DFT results

PBE predicts that D022 VPd₃ (at the lattice parameters of TaPd₃) has a magnetization M of 0.18 μB/atom.
PBE predicts that SrPbTi₂O₆ (P4mm, tetragonal) (at the lattice parameters of CaPbTi₂O₆) has a lowest optical phonon frequency at Γ (imaginary shown as negative) of 91.75 1/cm, a relative permittivity ε_r (electronic contribution, averaged over directions) of 5.656, a static refractive index n(0) averaged over directions of 2.378 and an optical birefringence (extraordinary minus ordinary) of -0.142. As measured, Pb0.5Sr0.5TiO3 (alloy) has a refractive index of 2.27 (film, at 532 nm).
PBEsol gives Ta₂Zr₃C₅ (P6̄m2, hexagonal) a V/N of 12.4 Å^3/atom.
PBEsol predicts that SbTe₄ (P4/mcc, tetragonal) has a V/N of 30.8 Å^3/atom.
GFN1-xTB (tight binding) gives GeSi5N8 (I-4) (+3% biaxial strain in the (110) plane, other dimensions held) (remark: doubtful) a hole conductivity effective mass (directional harmonic mean) of 3.054 m_e.
EAM (force field) predicts that Co₇PtPd₆ (P4/mmm, tetragonal) has a V/N of 13.1 Å^3/atom.
PBE predicts that Si₅CGe₄ (R3m, rhombohedral) (+3% equibiaxial strain in (0001)) has a V/N of 20.7 Å^3/atom.
PET-MAD-S 1.6 (machine-learned potential) gives Ti3Nb2N5 (Immm) (+1% biaxial strain in the (001) plane) a V/N of 10.1 Å^3/atom.
SevenNet-l3i5 (machine-learned potential) gives Zn₃InGaO₆ (R3m, rhombohedral) a V/N of 12.3 Å^3/atom.
MACE-MPA-0 (machine-learned potential) predicts that Pb₂TlNbO₆ (Amm2, orthorhombic) (remark: without LO-TO splitting) has a top zone-centre optical mode of 744 1/cm.
PBEsol predicts that ZrW₃Si₄ (Pmm2, orthorhombic) (+1% [010] uniaxial strain) has a near-Fermi-level density of states (DOS, window half-width ≈ 0.2 eV) of 0.449 states/eV per atom, an E_strained − E_unstrained of 0.752 meV/atom and a uniaxial stress σ (positive in tension) of 1.449 GPa.
vdW-DF2 predicts that cubic PbTiO3 (Pm-3m) has an arithmetic mean of the Voigt and Reuss shear moduli of 84.12 GPa, a Young's modulus (Voigt–Reuss–Hill average) of 214.2 GPa, a C11 of 249.7 GPa, a C12 of 111.1 GPa and a C44 of 95.71 GPa. In the lab, it shows a C11 of 234 GPa (cubic paraelectric, 783 K) and a C44 of 62 GPa (cubic paraelectric, 783 K). In the lab, PbTiO3 (P4mm) shows a Young's modulus of 81 GPa (298 K).
LAK gives ScInN₂ (P4/mmm, tetragonal) (remark: doubtful) a hole conductivity effective mass (directional harmonic mean) of 0.559 m_e.
PBEsol predicts that Nb₃Al₃C₅ (P6₃/mmc, hexagonal) has a V/N of 11.1 Å^3/atom.
PBEsol gives SnSi3O8 (Immm) (remark: without LO-TO splitting) a top zone-centre optical mode of 911 1/cm.
WC gives cubic LaAlO₃ (-1.5% [110] uniaxial strain) (remark: doubtful) a hole conductivity effective mass (directional harmonic mean) of 0.904 m_e.
PBE gives Si₁₁C (Pm, monoclinic) (-0.5% equibiaxial strain in (001)) a V/N of 18.4 Å^3/atom.
PBEsol predicts that Cu₃NbSe₂S₂ (Cmm2, orthorhombic) has a hole conductivity effective mass (directional harmonic mean) of 0.608 m_e.
PET-OMAD-S+D3(BJ) (machine-learned potential) gives Hf₂ZrS₆ (P3̄m1, trigonal) (-1.5% equibiaxial strain in (0001)) an E_strained − E_unstrained of 4.642 meV/atom and a mean biaxial stress (tension positive) of -2.521 GPa.
PBEsol gives BiTaO₄ (I4₁/a, tetragonal) a ρ of 9.515 g/cm3, a ⟨d_NN⟩ of 1.974 Å, an a-axis length of 5.315 Å, a c-axis lattice parameter of 11.22 Å and a minimum distance from Bi to any other atom of 2.425 Å. Experiment gives BiTaO4 (phase not stated) a density of 9.149 g/cm³ (from XRD lattice parameters).
PBE gives MoCoSi (F-43m) an a-axis length of 5.546 Å, a ρ of 7.124 g/cm3 and a ⟨d_NN⟩ of 2.401 Å.
PET-OMat-S (machine-learned potential) gives MnFeCo₂Ni₄ (C2/m, monoclinic) a V/N of 11.1 Å^3/atom.
LDA predicts that Mg₆O₅S (P2/m, monoclinic) (-1.5% [010] uniaxial strain) has a CBM effective mass of 0.31 m_e.
r²SCAN gives Na₂AgI₃ (P3̄m1, trigonal) a hole conductivity effective mass (directional harmonic mean) of 0.958 m_e.
AM05 predicts that cubic Mg₂Sn has an arithmetic mean of the Voigt and Reuss shear moduli of 29.64 GPa, a Young's modulus (Voigt–Reuss–Hill average) of 72.69 GPa, a C11 of 78.73 GPa, a C12 of 27.02 GPa, a C44 of 32.46 GPa and a ν (Hill average) of 0.226. In experiments on it, the shear modulus is 34.2 GPa (single crystal, isotropic average of measured single-crystal elastic constants), the C11 is 82 GPa, the C12 is 20.8 GPa (300 K) and the C44 is 36.6 GPa (sound velocities).
LDA gives Mg3Zn2Cd3Te8 (Pm) a hole conductivity effective mass (directional harmonic mean) of 0.258 m_e.
PBE predicts that TiNb₃Al₂C₂ (P3m1, trigonal) (-1.2% equibiaxial strain in (0001)) has a computed band gap E_g of 0.00 eV.
MACE-MPA-0 (machine-learned potential) gives SiGe (Pmma, orthorhombic) (remark: without LO-TO splitting) a top zone-centre optical mode of 413 1/cm. Measurements on Si0.5Ge0.5 (diamond-type random alloy, Fd-3m) find a highest zone-centre phonon of 490 cm⁻¹ (film, 300 K, Raman scattering).
PBEsol predicts that Zr2Nb3CN4 (Immm) has an E_form of -1.34 eV atom⁻¹.
EAM (force field) gives Fe₂Co₂PtAu₃ (P4mm, tetragonal) (remark: without LO-TO splitting) a top zone-centre optical mode of 246 1/cm.
PET-MAD-S 1.6 (machine-learned potential) gives Cs2AuF4 (I4/mmm) a C11 of 33.58 GPa, a C12 of 34.38 GPa, a C13 of 19.50 GPa, a C33 of 68.33 GPa and a C44 of 6.61 GPa.
PBE gives Sc3CoBC3 (Cm) (+1.5% uniaxial strain along [100], other dimensions held) a near-Fermi-level density of states (DOS, window half-width ≈ 0.2 eV) of 0.432 states/eV per atom, an E_strained − E_unstrained of 2.189 meV/atom and a uniaxial stress σ (positive in tension) of 4.288 GPa.